{"compound": "magnesite (MgCO₃)", "system": "neutral C vacancy, supercell of 40 atoms", "method": "PBE", "mean outward NN displacement Δr around the defect [Å]": -0.008, "greatest distance moved by any host atom [Å]": 0.047}
{"compound": "S1 Se1 W1", "space_group": "P3̄m1, trigonal", "method": "PBE+D3(BJ)", "hole eff. mass (directional harmonic avg.) [m_e]": 0.748}
{"compound": "δ-MoN", "space_group": "P6₃mc, hexagonal", "system": "neutral N vacancy (site 2 of 2), supercell of 32 atoms", "method": "PBE", "N(E) within ~0.4 eV of E_F [states/eV per atom]": 0.447}
{"compound": "Li1 Ta1 Zr1", "space_group": "P6₃/mmc, hexagonal", "system": "(101̄0)-oriented surface, 8.2 Å thick", "method": "optB88-vdW", "work function Φ [eV]": 3.14}
{"compound": "Ge1 O6 Si2", "space_group": "C2, monoclinic", "system": "neutral Si vacancy, supercell of 36 atoms", "method": "HSE06@PBE", "calculated largest spacing between adjacent energy levels near the Fermi level [eV]": 2.624, "calculated energy gap between occupied and unoccupied states [eV]": 1.983, "total magnetization of the cell [μB]": 4, "highest spin moment of any atom [μB]": 0.607}
{"compound": "Al1 Co2 Cu2", "space_group": "I4/mmm, tetragonal", "system": "(001)-oriented surface, 14.6 Å thick", "method": "PBE", "specific surface energy [J m⁻²]": 1.52}
{"compound": "4H-Cu", "space_group": "P63/mmc", "system": "(0001) surface, 6.2 Å film", "method": "EAM (force field)", "specific surface energy [J m⁻²]": 1.22, "observed": "Cu (Fm-3m): mean surface energy 1.725 J/m² (crystal-vapor)"}
{"compound": "Na2CO3", "space_group": "C2/m", "method": "PBE", "mean atomic volume [Å³/atom]": 12.0, "observed": "volume 11.56 Å³/atom (295 K, diffraction)"}
{"compound": "Cs2RbI3", "space_group": "I4/mmm", "system": "(110) surface, 15.1 Å film", "method": "PBEsol", "electron affinity (EA) [eV]": 1.61}
{"compound": "WC-type TaN", "method": "PBE", "mean atomic volume [Å³/atom]": 10.9, "observed": "volume 10.78 Å³/atom (diffraction)"}
{"compound": "Ag1 Au1", "system": "(112̄0) thin film, film thickness ~9 Å, {110}-oriented with respect to the parent cubic axes, Mg in place of the outermost Ag", "method": "PBEsol", "N(E) within ~0.2 eV of E_F [states/eV per atom]": 0.305}
{"compound": "Pb3 S1 Te2", "space_group": "P3̄m1, trigonal", "method": "PBE", "mean atomic volume [Å³/atom]": 32.4}
{"compound": "Co2NiAl3", "space_group": "P-3m1", "method": "PBE", "mean atomic volume [Å³/atom]": 11.8}
{"compound": "ordered Hf₀.₅Ti₀.₅O₂", "space_group": "I4̄m2, tetragonal", "system": "(100)-oriented surface, 5.9 Å thick", "method": "PBEsol+U", "VBM depth below vacuum [eV]": 6.48}
{"compound": "La1 Sb1 Te1", "space_group": "P4/nmm, tetragonal", "system": "(100)-oriented surface, 6.5 Å thick", "method": "PBE", "work function Φ [eV]": 4.00}
{"compound": "C4 Ru1 Sc3", "space_group": "Immm, orthorhombic", "method": "PBEsol", "enthalpy of formation [eV atom⁻¹]": -0.56}